Calculated properties

* D022 niobium trialuminide: RPA on RPBE's orbitals, for r²SCAN+rVV10's lowest face surface energy by the RPA 1.92 J/m²
* Nd63W (#225): r2SCAN meta-GGA density 6.90 g/cm³, energy above competing phases 56 meV/atom, states at Fermi level 1.22 per eV per atom
* rutile (titanium dioxide): r²SCAN (on a learned potential's structures, which DFT didn't relax again where its forces were small, with any size correction from that potential's own relaxations) migration barrier for interstitial Cu along the easiest path 0.092 eV
* NiBeP(301) slab (#62), non-spin-polarized: r2SCAN meta-GGA surface energy 1.05 J/m²
* B2 FeRh (Pm-3m): r2SCAN meta-GGA largest atomic moment 3.43 μB, magnetisation 1.91 T, size of the spin polarisation at Fermi level 83 %, lead of parallel spins over the best other order 56 meV per magnetic atom; vs observed: ordered moment 3 μB (CsCl structure, for Fe, neutron scattering), saturation moment per atom 1.85 μB (CsCl-type, polycrystal, 52.0 at.% Rh; high-temperature ferromagnetic phase, extrapolated to 0 K, magnetization)
* La2ZnO4 (Cmce), (100) surface: r2SCAN meta-GGA (remark: may be polar) surface energy 1.98 J/m²
* B2 PdBe (Pm-3m), neutral Be vacancy: r2SCAN meta-GGA change of the net moment by a vacancy 0.00 μB
* Sr2AgScO4 (#123): DFT-LDA formation energy -2.75 eV per atom
* BeHf6N4 (#166): r2SCAN meta-GGA magnetic moment 0.00 μB per atom
* K2HfO3(11-20) slab (#193): r2SCAN meta-GGA (remark: perhaps lowered by a distortion) surface energy 0.59 J/m²
* ordered Mg0.25Zn0.75O (#31): G0W0 with spin-orbit coupling computed band gap 3.81 eV; vs observed: Mg0.25Zn0.75O (alloy, wurtzite, P63mc): band gap 3.8 eV (film, 300 K, optical absorption)
* gadolinium oxytelluride(107) slab (#139): r2SCAN meta-GGA surface energy 0.84 J/m²
* niobium ditelluride (#187): rev-vdW-DF2 magnetic moment 0.00 μB per atom
* MgZrBi(001) slab (#129): GGA-PBEsol work function 3.81 eV
* K2NiF4-type barium orthoplumbate(001) slab: r²SCAN+rVV10 ionization energy 4.09 eV
* Mn4FeGa(11-2) slab (#12): r2SCAN meta-GGA work function 4.44 eV
* Cd4Te2SeS (I-42m): HSE06+D3 formation energy -0.57 eV per atom
* CaMg2As2 (P-3m1): HSE06+D3 magnetic moment 0.00 μB per atom
* Sr2BeO3 (#15): r2SCAN meta-GGA volume 14.7 Å³ per atom
* CsGeTaS5 (#2): the study of doping limits (r²SCAN+rVV10, against HSE06's band edges) n-type doping limit below the conduction-band bottom -0.34 eV
* ScTiGe4 (#38): r²SCAN+rVV10 formation energy -0.53 eV per atom
* SrAu10Zn2(011) slab (#69): r2SCAN meta-GGA surface energy 0.82 J/m²
* YUPd6 (P4/mmm), (112) surface: r2SCAN meta-GGA surface energy 1.52 J/m²
* ScNi2Ge3 (#139): r2SCAN meta-GGA formation energy -0.49 eV per atom